MS1 predicts that AlPd2HfSr (space group I-4m2, tetragonal) has a density of states within about 0.2 eV of the Fermi level of 0.878 states/eV per atom.

MACE-MPA-0 (machine-learned potential) gives CuAu3 (space group Pm-3m, cubic) a volume of 16.7 Å³/atom. As measured, CuAu3 (Pm-3m) has a volume of 15.58 Å³/atom (diffraction).

PET-OMat-S (machine-learned potential) predicts that MgIrZn2 (space group I-4m2) has an elastic constant C44 of 62.45 GPa and a Poisson's ratio (Hill average) of 0.334.

DFT (PBEsol) gives AlNb2Ta (space group P4/mmm, tetragonal) a bulk modulus of 175 GPa.

PET-OMat-S (machine-learned potential) gives CdHg2SeTe2 (space group Cm, monoclinic) an energy of formation of -0.27 eV/atom.

HSE12 gives Mg4CuAl (space group I422) a density of states within about 0.2 eV of the Fermi level of 0.339 states/eV per atom.

r2SCAN meta-GGA gives HgCdMgSe3 (space group P-4m2, tetragonal) (remark: without LO-TO splitting) a top optical phonon of 309 cm-1.

DFT (PBEsol) predicts that PtPb3S7Te (space group R3m, rhombohedral) has a volume of 25.3 Å³/atom.

GAM predicts that GaCuC4PN3 (space group R3m, rhombohedral) (remark: doubtful) has a hole mass (harmonic mean over directions) of 3.098 m_e.

QSGW predicts that ZnHfN2 (space group P3m1) (at 10 GPa) has a calculated band gap of 3.75 eV.

r2SCAN meta-GGA predicts that Nb2HfO7 (space group Pa-3, cubic) (under 2 GPa) (remark: without LO-TO splitting) has a top optical phonon of 1012 cm-1.

PET-OMat-S (machine-learned potential) predicts that V2WTaP4 (space group Fmm2, orthorhombic) has a lowest optical phonon at the zone centre (negative if imaginary) of 134.3 cm⁻¹.

r2SCAN meta-GGA gives beta-bismuth tetratitanate (biaxial ε∥ = -2%, (001) plane) an energy relative to the unstrained cell of 8.836 meV/atom and a mean in-plane stress, positive in tension of -5.872 GPa.

DFT-LDA predicts that AlZr2 (space group I4/mcm, tetragonal) (under uniaxial strain of +4.5% in the [100] direction, other dimensions fixed) has a calculated band gap of 0.00 eV. Measurements on unstrained AlZr2 (phase not stated) find a band gap of 0 eV (metallic, no gap).

MS-B86bl gives tetragonal germanium phosphide a density of states within about 0.2 eV of the Fermi level of 0.202 states/eV per atom and a mean Fermi velocity of 15.08 10⁵ m/s.

HSE12s+SOC gives Hf2Pt3Al (space group R-3m) a density of states within about 0.2 eV of the Fermi level of 0.462 states/eV per atom.